DFT results

Within PBEsol, PbH2 (P42/mnm) (remark: without LO-TO splitting) is found to have a top zone-centre optical mode of 1068 cm⁻¹.
LaSF (P4/nmm) (+1.5% biaxial strain in the (001) plane) was studied in PBEsol (remark: without LO-TO splitting), where its top zone-centre optical mode equals 335 cm⁻¹.
Within PET-OMAD-S (machine-learned potential), LaLiGe (P63mc) (remark: without LO-TO splitting) is found to have a top zone-centre optical mode of 377 cm⁻¹.
Within PBEsol, WSi$_{3}$C$_{4}$ (P3m1) (remark: without LO-TO splitting) is found to have a top zone-centre optical mode of 832 cm⁻¹.
KBrO$_{3}$ (R3m) was studied in PBEsol (remark: without LO-TO splitting), where its top zone-centre optical mode equals 770 cm⁻¹.
Within PET-OMAD-S (machine-learned potential), Mg$_{2}$PI (R$\bar{3}$m) (remark: without LO-TO splitting) is found to have a top zone-centre optical mode of 303 cm⁻¹.
alpha-Mg ((10$\bar{1}$0) biaxial strain, ε = +4.5%) was studied in PET-OMAD-S (machine-learned potential) (remark: without LO-TO splitting), where its top zone-centre optical mode equals 207 cm⁻¹. In experiments on unstrained Mg (hcp, P63/mmc), the highest zone-centre phonon is 7.23 THz (290 K, Γ3+ mode, from force-constant fit to measured phonon data).
TiWC (I-4m2) was studied in PBEsol (remark: without LO-TO splitting), where its top zone-centre optical mode equals 813 cm⁻¹.
Within PET-MAD-S 1.6 (machine-learned potential), InBN$_{2}$ (P$\bar{4}$m2) (remark: without LO-TO splitting) is found to have a top zone-centre optical mode of 905 cm⁻¹.
zincblende ZnSe ((001) biaxial strain, ε$_{∥}$ = +2.4%, ε$_{⊥}$ = 0) was studied in PET-MAD-S 1.6 (machine-learned potential) (remark: without LO-TO splitting), where its top zone-centre optical mode equals 193 cm⁻¹. Experimentally, unstrained ZnSe (zinc blende, F-43m) has a highest zone-centre phonon of 205 cm⁻¹ (powder, 300 K, Raman scattering).
Within PBEsol, kotulskite (PdTe) (remark: without LO-TO splitting) is found to have a top zone-centre optical mode of 185 cm⁻¹.
PbPtSeTe (R3m) was studied in LDA (remark: without LO-TO splitting), where its top zone-centre optical mode equals 182 cm⁻¹.
calcite-type ScBO3 (R-3c) was studied in PET-OMAD-S (machine-learned potential) (remark: without LO-TO splitting), where its top zone-centre optical mode equals 1206 cm⁻¹.
AgCu2Sb (P-6m2) was studied in PBEsol (remark: without LO-TO splitting), where its top zone-centre optical mode equals 257 cm⁻¹.
HfGeN$_{2}$ (R3m) was studied in PET-OMat-S (machine-learned potential) (remark: doubtful: it relaxed to a cell whose proportions differ from the given one's by over 8%; without LO-TO splitting), where its top zone-centre optical mode equals 575 cm⁻¹.
Within GFN1-xTB (tight binding), zinc-blende AlAs (F-43m) (-1.6% uniaxial strain along [001]) (remark: without LO-TO splitting) is found to have a top zone-centre optical mode of 340 cm⁻¹. In experiments on unstrained AlAs (zinc blende, F-43m), the highest zone-centre phonon is 363 cm⁻¹ (Raman).
Within PET-OMAD-S (machine-learned potential), InGaN2 (P3m1) (remark: without LO-TO splitting) is found to have a top zone-centre optical mode of 640 cm⁻¹.
MgGeO2 (R-3m) was studied in LDA+U (remark: without LO-TO splitting), where its top zone-centre optical mode equals 502 cm⁻¹.
SrMg$_{2}$Sb$_{2}$ (P$\bar{3}$m1) was studied in PBEsol (remark: without LO-TO splitting), where its top zone-centre optical mode equals 238 cm⁻¹.
Within PBEsol, ordered Si$_{0.5}$Ge$_{0.25}$Sn$_{0.25}$ (Pmm2) ((001) biaxial strain, ε = +0.75%) (remark: without LO-TO splitting) is found to have a top zone-centre optical mode of 440 cm⁻¹.
Within MACE-MPA-0 (machine-learned potential), Ti2RuAl (P4/mmm) (remark: without LO-TO splitting) is found to have a top zone-centre optical mode of 299 cm⁻¹.
Within PET-OMAD-S (machine-learned potential), rutile SnO$_{2}$ (P4$_{2}$/mnm) (starting from the rutile prototype) (remark: without LO-TO splitting) is found to have a top zone-centre optical mode of 724 cm⁻¹. Experiment gives SnO2 (P42/mnm) a highest zone-centre phonon of 779.2 cm⁻¹ (rutile, powder, Raman).
CoCuIn2 (Fm-3m) was studied in PBEsol (remark: without LO-TO splitting), where its top zone-centre optical mode equals 173 cm⁻¹.
Within PBEsol, ordered Hf$_{0.5}$Zr$_{0.5}$N (P$\bar{6}$m2) (remark: without LO-TO splitting) is found to have a top zone-centre optical mode of 652 cm⁻¹.